First-principles data

PET-OMat-S (machine-learned potential) gives a (110)-oriented cubic NiFeBeSi surface (space group F-43m, #216) (slab thickness = 9.5 Å) a γ_surf of 2.0 J/m².
GGA-PBE gives cubic Fe3GeC (space group Pm-3m, #221) an electronic density of states near the Fermi level (within about 0.4 eV) of 0.895 states/eV per atom.
PET-OMAD-S+D3(BJ) (machine-learned potential) predicts that the (010) surface of Zn5S3SeTe (space group Imm2) (5.9 Å film) has a γ_surf of 0.7 J/m².
optB88-vdW predicts that a (110)-oriented orthorhombic NiPtFe2 surface (space group Pmmm, #47) (slab thickness = 4.2 Å) has a theoretical VBM–CBM gap of 0.0 eV.
PBE+D4 gives a (10-10)-oriented 6H-ZnS surface (slab thickness = 7.6 Å) (remark: doubtful: it includes the strain energy of another functional's geometry) a γ_surf of 1.0 J/m².
GGA-PBE gives rhombohedral ZnSiN2 (space group R3m, #160) an electron effective mass m* of 0.22 m_e.
PET-OMat-S (machine-learned potential) predicts that Mg3SnPb2S3Se3 (space group Cm) has a bulk elastic modulus of 51 GPa.
GGA-PBE predicts that zincblende CdTe (space group F-43m, #216) has a volume of 36 A^3/atom. When it is measured, the volume is 34.01 Å³/atom (diffraction).